Simulation summary

Calculations on BaHN in I4mm with SevenNet-l3i5 (machine-learned potential) yield an elastic constant C44 of 14.07 GPa, a Poisson's ratio (Hill) of 0.258, a longitudinal wave speed c_L in a polycrystal of 3.692 km s⁻¹, a polycrystalline transverse sound velocity of 2.108 km s⁻¹ and an elastic-constant Debye temperature T_D of 263.7 K.
Calculations on Ti3O in Cmcm with r2SCAN meta-GGA yield a density of 4.585 g/cm³, an average nearest-neighbor distance ⟨d_NN⟩ of 2.008 Å, an a of 2.831 Å, a b of 10.20 Å, a lattice constant c of 8.007 Å and an average distance from the O site to its 9 nearest neighbors of 2.527 Å.
With r2SCAN meta-GGA, we obtain for TaNbSi3C5 in P3m1 a resistivity ρ at 300 K of 167.1 μΩ·cm.
Calculations on SrMg2InGe in I4mm with DFT (PBEsol) (remark: without LO-TO splitting) yield a highest Γ-point phonon frequency of 254 cm-1.
Calculations on gallium antimonide ((111)-plane biaxial strain: +2.4%) with PET-MAD-S 1.6+D3(BJ) (machine-learned potential) yield a cell volume per atom of 29.5 A^3/atom.
With HSE06 hybrid DFT, we obtain for Ba4SbCl5 in Immm (in the Ba4AsCl5 lattice) a calculated lowest direct band-gap energy E_dir of 1.808 eV.
With r2SCAN+D3(BJ), we obtain for HfZrTiS2Se4 in Cm (remark: doubtful: the cell and its end members may not have kept one structure) a mixing energy relative to Hf2TiS2Se4 and Zr2TiS2Se4 in the C2/m structure of 0.122 meV atom⁻¹.
Calculations on Ga3AlN2Sb2 in R3m with HSE12s+SOC yield a calculated electronic band gap of 0.00 eV.
Calculations on Ti2Al in P63/mmc with EAM (force field) yield a cell volume per atom of 18.1 A^3/atom.
With PET-MAD-S 1.6 (machine-learned potential), we obtain for KMgAsCl6 in P312 an elastic constant C44 of 9.07 GPa, a Poisson's ratio (Hill) of 0.292, a longitudinal wave speed c_L in a polycrystal of 3.657 km s⁻¹, a polycrystalline transverse sound velocity of 1.981 km s⁻¹ and an elastic-constant Debye temperature T_D of 216.4 K.
With r2SCAN+SOC, we obtain for Au3Ga2B in Pmm2 an electronic density of states near the Fermi level (within about 0.2 eV) of 0.279 states/eV per atom.
Calculations on CdZn3S3Te in P3m1 (+0.75% uniaxial strain along [1-100]) with DFT (PBEsol) yield a cell volume per atom of 22.7 A^3/atom.
Calculations on Al4NAs3 in Amm2 ((010)-plane biaxial strain: +2%) with r2SCAN meta-GGA yield a strain energy of 7.832 meV atom⁻¹ and a direction-averaged in-plane stress σ_ip (positive for tension) of 3.217 GPa.
Calculations on MgVPd2 in P4/mmm with DFT (PBEsol) yield a calculated electronic band gap of 0.00 eV.
With r2SCAN+D3(BJ), we obtain for HfZr2S5Se in P3m1 a formation energy from the elements of -1.83 eV per atom.
Calculations on LiMgGaO3 in Imm2 (in the LiMgInO3 lattice) with HSE06 hybrid DFT yield a calculated lowest direct band-gap energy E_dir of 4.122 eV.
With DFT (PBEsol), we obtain for lithium hexafluorogermanate in P-31m a static relative permittivity of 7.7.
With rev-vdW-DF2, we obtain for Al5N2As3 in Imm2 an electronic density of states near the Fermi level (within about 0.2 eV) of 0.051 states/eV per atom.
With HISS, we obtain for BePbGe2P4 in I-4 an electronic density of states near the Fermi level (within about 0.2 eV) of 0.368 states/eV per atom.
Calculations on ScAlN2 in I41/amd (under 12 GPa) with DFT (PBEsol) yield a volume strain ε_V of -4.703 %.
With DFT (PBEsol), we obtain for barium aluminate in Ama2 a cell volume per atom of 14.7 A^3/atom. Experiment gives BaAl2O4 (P6322) a volume of 14.88 Å³/atom (diffraction).
With HSE03, we obtain for α-tin in Fd-3m a calculated electronic band gap of 0.00 eV. Measurements on it find a band gap of 0 eV (at an unstated temperature).
Calculations on ZrSnO4 in I-4m2 (+2.4% biaxial strain in the (001) plane) with rigid-ion Morse (force field) (remark: without LO-TO splitting) yield a highest Γ-point phonon frequency of 787 cm-1.
With r2SCAN meta-GGA, we obtain for Mg2Cd2HgSeTe4 in Cm (-3% biaxial strain in the (010) plane, other dimensions held) a calculated lowest direct band-gap energy E_dir of 1.301 eV.
With DFT (PBEsol), we obtain for PbCd3Se4 in Cm a polycrystalline transverse sound velocity of 1.281 km s⁻¹ and an elastic-constant Debye temperature T_D of 140.9 K.
With r2SCAN meta-GGA, we obtain for NaLi3S2 in P-4m2 an isotropic average of the lattice thermal conductivity tensor at room temperature of 2.574 W/m·K, an in-plane (⊥ c) lattice thermal conductivity at room temperature of 2.906 W/m·K, a κ_L along the c axis at room temperature of 1.908 W/m·K and an average lattice thermal conductivity of the isotopically pure crystal at room temperature of 2.597 W/m·K.
With r2SCAN+D3(BJ), we obtain for SrRuTeO6 in P312 (under 10 GPa) a largest atomic spin magnetic moment of 1.272 μB.
With DFT (PBEsol), we obtain for InAlSb2 in P3m1 ((0001)-plane biaxial strain: -2.25%) a cell volume per atom of 30.8 A^3/atom.
With DFT (PBEsol), we obtain for LaSc3N4 in P-6m2 a cell volume per atom of 15.3 A^3/atom.
With DFT-LDA, we obtain for AgBi3O6 in P2/m a cell volume per atom of 14.9 A^3/atom.
Calculations on Mg3Y3PtSi2 in P-62m with PET-OMat-S (machine-learned potential) yield a K_0 of 77 GPa.
Calculations on Sr3Ga4 in Immm with vdW-DF3-opt2 yield an electronic density of states near the Fermi level (within about 0.2 eV) of 0.698 states/eV per atom.